1. GaN (P63/mmc): HSE06@PBE theoretical band gap 2.2 eV [expt.: GaN (adamantine): band gap = 3.4 eV (300 K)]
2. Re$_{13}$FeB$_{6}$ (P3m1, #156): PBE theoretical gap between filled and empty bands at the mesh's k-points, which can be wider than the band gap (0 if under 0.1 eV) 0.00 eV
3. zinc-blende beryllium selenide (F$\bar{4}$3m, #216): r²SCAN+D4 theoretical smallest direct gap 5.098 eV [expt.: smallest direct gap = 5.5 eV (zincblende, direct gap at zone centre)]
4. GeGaInTe$_{4}$ (I$\bar{4}$m2, #119): PBEsol density of states within about 0.2 eV of the Fermi level 0.520 states/eV per atom
5. Fe$_{2}$CoPd (Cmmm, #65): MACE-MPA-0 (machine-learned potential) volume 13 Å³ per atom
6. NbSSe (R3m, #160), ε$_{biax}$ = +1.6% in the (0001) plane, all other strains zero: r2SCAN density of states within about 0.2 eV of the Fermi level 0.911 states/eV per atom, mean Fermi velocity 2.220 10⁵ m/s
7. Mg$_{2}$ZnO$_{3}$ (P$\bar{3}$m1, #164), ε$_{biax}$ = +3% in the (0001) plane, all other strains zero: PBEsol hole mass (harmonic mean over directions) 1.112 m_e, energy relative to the unstrained cell 20.03 meV/atom, mean in-plane stress, positive in tension 10.96 GPa
8. Ba2NiSe3O9 (P-1): PBE+U net moment 0.1 μB per atom
9. ScInAl2S6 (R3): MACE-MPA-0 (machine-learned potential) energy of formation -1.1 eV per atom
10. Au$_{3}$Ag$_{5}$ (Pm, #6), -2% [100] uniaxial strain: PBEsol lattice constant a 6.718 Å, lattice constant b 2.882 Å, lattice constant c 6.914 Å, density 14.03 g/cm³, mean distance to the nearest neighbour 2.836 Å, shortest distance from Au to its first shell of neighbours 2.825 Å
11. Ti2Cl3Br3, sheet, +0.5% biaxial strain in its plane: HSE06 largest spin moment on one atom 0.907 μB
12. bcc elemental lithium: PBEsol density of states within about 0.2 eV of the Fermi level 0.482 states/eV per atom, mean Fermi velocity 8.319 10⁵ m/s, Drude plasma energy (mean over directions) 6.724 eV, resistivity times mean free path, ρλ (mean over directions) 9.375 10⁻¹⁶ Ω m² [expt.: plasma energy = 6.4 eV (by fitting optical data)]